DFT results

[DFT (LDA)] NiPdGe2 (Pmc21, No. 26): V/N = 14.2 Å³ per atom
[MACE-MPA-0 (machine-learned potential)] TaNb2ZrN4 (Cm, No. 8): V/N = 11.3 Å³ per atom
[DFT-PBE] ScHF2 (P4/mmm, No. 123): calculated Eg^dir = 3.058 eV
[DFT (LDA)] Fe2CoGa (Fm-3m): magnetic moment per atom = 1.36 Bohr magnetons per atom; vs measured: saturation moment per atom 1.27 μB (L2_1)
[DFT-PBEsol] ordered Hf0.5Ti0.5N (P4/mmm, No. 123), +2.4% shear strain between [100] and [001]: DOS within ~0.2 eV of EF = 0.400 states/eV per atom, average Fermi velocity = 7.505 10⁵ m/s
[DFT-PBEsol] NaSb (P4/mmm, No. 123): V/N = 25.2 Å³ per atom; vs measured: NaSb (P21/c): volume 29.80 Å³/atom (diffraction)
[DFT-PBEsol] GeTiO4 (Cmmm, No. 65), on the lattice of GeSiO4 (remark: without LO-TO splitting): top zone-centre optical mode = 988 1/cm
[DFT-PBEsol] ordered Hf1.5Zr1.5N2 (Cm, No. 8), +1% uniaxial strain along [001]: V/N = 13.9 Å³ per atom
[DFT-PBE] FeAgC2O6 (R-3, No. 148), -1% uniaxial strain along [0001] (remark: not the ground state): mean lateral strain ε_lat = 0.206 %
[PET-OMAD-S (machine-learned potential)] ordered Sn0.25Si0.75O2 (P3, No. 143), +1.5% biaxial strain in the (0001) plane: total energy per atom referenced to zero strain = 1.165 meV atom⁻¹, mean biaxial stress (tension positive) = 0.641 GPa
[MACE-MPA-0 (machine-learned potential)] HfCdSb2 (P3m1, No. 156) (remark: without LO-TO splitting): top zone-centre optical mode = 145 1/cm
[hybrid DFT (HSE06)] colquiriite-type CrCaLiF6, spins ferromagnetic: max. atomic spin moment ms = 2.877 μ_B
[DFT-PBE] BiNiLu (F-43m, No. 216), on the lattice of LuNiSb: Voigt-Reuss-Hill Poisson ratio ν_VRH = 0.270, polycrystalline longitudinal sound velocity = 4.041 km/s, vt (polycrystal) = 2.269 km/s, θD from the mean sound velocity = 273.4 K
[DFT-PBE] PbLi4Se2I2 (P4/mmm, No. 123), +3.6% uniaxial strain along [100]: V/N = 28.7 Å³ per atom
[DFT-PBE] SiSn (P63mc), +0.5% biaxial strain in the (0001) plane: total energy per atom referenced to zero strain = 0.582 meV atom⁻¹
[MACE-MPA-0 (machine-learned potential)] KScZr2O6 (Pmm2): V/N = 14.9 Å³ per atom
[rSCAN] face-centered cubic Pt: DOS within ~0.2 eV of EF = 1.781 states/eV per atom, average Fermi velocity = 4.256 10⁵ m/s
[LDA+U] HfSiN2O (P21, No. 4), on the lattice of GeSiN2O: reciprocal of the direction-averaged inverse hole effective mass = 1.422 m₀
[DFT-PBEsol] InGaSe2 (P4/mmm), +1.5% biaxial strain in the (001) plane: relative change in the (001) interplanar spacing = -1.663 %
[DFT-PBE] HfW2TiO8 (Cmmm), +1% uniaxial strain along [001]: calculated band gap = 0.00 eV
[rev-vdW-DF2] PdPtS4, two-dimensional (2D) nanosheet, -3% biaxial strain in its plane: ionization energy = 6.01 eV
[DFT-PBEsol] rutile GeO2, at 9 GPa: CBM effective mass = 0.26 m₀
[DFT-PBE] MgHfO3 (R32): isotropic shear modulus μ (Hill approximation) = 71.16 GPa, Young's modulus (Voigt–Reuss–Hill average) = 183.9 GPa, C11 = 260.8 GPa, C12 = 115.2 GPa, C13 = 86.47 GPa
[GW (G₀W₀@PBEsol)] Sn4S2SeTe (Pm, No. 6): calculated band gap = 0.65 eV